Simulation summary

When NaHSe (#11) is calculated with PET-MAD-S 1.6 (machine-learned potential), the mean atomic volume is 19.2 Å3/atom.
When Ti₃Co₂Cu₂ (#139) (at 9 gigapascals) is calculated with EAM (force field), the mean atomic volume is 13.1 Å3/atom.
We ran MACE-MPA-0 (machine-learned potential) on LaIr₂Zn₂ (#139) and found that its mean atomic volume is 19.0 Å3/atom.
When InGeP (#156) ((0001) in-plane biaxial strain of -0.75%) is calculated with r²SCAN, the mean atomic volume is 24.5 Å3/atom.
When Y₄Rh₃Pt (#123) ((110) in-plane biaxial strain of +3%) is calculated with r²SCAN, the mean atomic volume is 20.9 Å3/atom.
When Nb₅Se₄ (#87) is calculated with MACE-MPA-0 (machine-learned potential), the mean atomic volume is 19.0 Å3/atom.
When Ti3Te (Pm-3n) (+2% uniaxial strain along [001]) is calculated with r²SCAN, the mean atomic volume is 17.5 Å3/atom.
When SrZnBiF (#129) ((001) in-plane biaxial strain of +0.5%) is calculated with r2SCAN+SOC, the mean atomic volume is 22.9 Å3/atom.
When CsClF₂ (#194) is calculated with BLYP, the mean atomic volume is 32.2 Å3/atom.
When Cu₂BaNb₂O₇ (#139) is calculated with LDA, the mean atomic volume is 12.4 Å3/atom.
When HfPdMn (#107) is calculated with BEEF-vdW (remark: not the ground state), the mean atomic volume is 17.1 Å3/atom.
We ran PET-OMAD-S+D3(BJ) (machine-learned potential) on HfW2O8 (P-3m1) and found that its mean atomic volume is 15.7 Å3/atom.
When Pd4Cd5 (C2/m) is calculated with PET-MAD-S 1.6 (machine-learned potential), the mean atomic volume is 17.4 Å3/atom.
We ran MACE-MPA-0 (machine-learned potential) on Ba2CoAuN2 (Pmmm) and found that its mean atomic volume is 20.6 Å3/atom.
When MnO (#8) (at 4 gigapascals) is calculated with GGA-PBEsol, the mean atomic volume is 11.6 Å3/atom. Experiment gives MnO (Fm-3m) at ambient pressure a volume of 10.98 Å³/atom (diffraction).
When HfSnPt2S8 (C2/m) is calculated with r²SCAN, the mean atomic volume is 21.7 Å3/atom.
When Co₄AgRu₅ (#123) (-1% [100] uniaxial strain) is calculated with r²SCAN (remark: doubtful), the mean atomic volume is 12.7 Å3/atom.
We ran MACE-MPA-0 (machine-learned potential) on C15 CaIr₂ (#227) and found that its mean atomic volume is 18.2 Å3/atom.
We ran GGA-PBEsol on TaNb₂CN₂ (#156) and found that its mean atomic volume is 10.8 Å3/atom.
We ran GGA-PBEsol on ScInAl₂N₄ (#156) (-1% [0001] uniaxial strain) and found that its mean atomic volume is 12.6 Å3/atom.
We ran PET-OMat-S (machine-learned potential) on Ru₂AgNiAl₄ (#99) and found that its mean atomic volume is 14.0 Å3/atom.
We ran r2SCAN+D4 on In₆P₃AsSb₂ (#156) and found that its mean atomic volume is 28.9 Å3/atom.
We ran HSE on wolframite-type ZnMoO₄ and found that its mean atomic volume is 11.0 Å3/atom. Experiment gives ZnMoO4 (P-1) a volume of 14.27 Å³/atom (diffraction).
We ran HSE on SnPb₄S₂Te₃ (#107) ((001) in-plane biaxial strain of -1.6%) and found that its mean atomic volume is 30.5 Å3/atom.
When La₂HfRh₄Ge₃ (#115) ((100) in-plane biaxial strain of -1%) is calculated with r²SCAN, the mean atomic volume is 19.0 Å3/atom.
When Ni2In-type SrF₂ is calculated with LDA, the mean atomic volume is 13.0 Å3/atom. In experiments on SrF2 (Fm-3m), the volume is 16.26 Å³/atom (diffraction).
We ran r²SCAN on ScAuAl (#190) and found that its mean atomic volume is 18.4 Å3/atom.
When Pb₂SnZnS₄ (#6) (at 2 gigapascals) is calculated with PET-OMAD-S (machine-learned potential), the mean atomic volume is 25.0 Å3/atom.
When Sr₂MgSe₃ (#71) is calculated with r²SCAN, the mean atomic volume is 27.5 Å3/atom.
When CdI2-type TiTe₂ (+0.5% [11-20] uniaxial strain) is calculated with HSE06+D3(BJ), the mean atomic volume is 24.5 Å3/atom. Experiment gives unstrained TiTe2 (P-3m1) a volume of 26.76 Å³/atom (diffraction).
When W is calculated with GGA-PBEsol, the mean atomic volume is 15.7 Å3/atom. In experiments on it, the volume is 15.85 Å³/atom (298 K, diffraction).
When K₅CoSeO₂ (#123) is calculated with MACE-MPA-0 (machine-learned potential), the mean atomic volume is 27.9 Å3/atom.